First-principles data

[r2SCAN+rVV10] Ba4Zr3S10 (I4/mmm): cell volume per atom = 26.2 A^3/atom
[r2SCAN meta-GGA] Sc5P3 (P63/mcm): cell volume per atom = 18.0 A^3/atom
[HSE06+D3] tetragonal BiOCl (P4/nmm): cell volume per atom = 18.0 A^3/atom; vs expt.: volume = 18.52 Å³/atom (diffraction)
[r2SCAN meta-GGA] Fe2Ga3Si (Fd-3m): cell volume per atom = 13.1 A^3/atom
[r2SCAN+rVV10] Rb2Zn3SiAs4 (C222): cell volume per atom = 23.8 A^3/atom
[r2SCAN meta-GGA] AgCdAlTe3 (Cc): cell volume per atom = 32.2 A^3/atom
[r2SCAN meta-GGA] Hf3Re2Au (P4/mmm): cell volume per atom = 18.1 A^3/atom
[r2SCAN meta-GGA] Zr3Te (I-4): cell volume per atom = 23.0 A^3/atom
[r2SCAN meta-GGA] ScNbSi (P4/nmm): cell volume per atom = 18.6 A^3/atom
[r2SCAN+rVV10] Al2S3 (R-3c): cell volume per atom = 17.1 A^3/atom
[r2SCAN meta-GGA] MnTi3Se6 (R-3): cell volume per atom = 21.1 A^3/atom
[r2SCAN meta-GGA] Ce2OS2 (P21/c): cell volume per atom = 22.0 A^3/atom
[r2SCAN+rVV10] KNO3-IV: cell volume per atom = 14.8 A^3/atom; vs expt.: volume = 15.96 Å³/atom (298 K, diffraction)
[HSE06 hybrid DFT] CuHg2InSe4 (I-42m): cell volume per atom = 27.1 A^3/atom
[r2SCAN meta-GGA] NiAs-type IrSn: cell volume per atom = 19.4 A^3/atom; vs expt.: volume = 19.05 Å³/atom (diffraction)
[r2SCANh] Pb3O4 (P42/mbc): cell volume per atom = 18.6 A^3/atom; vs expt.: volume = 18.20 Å³/atom (293 K, diffraction)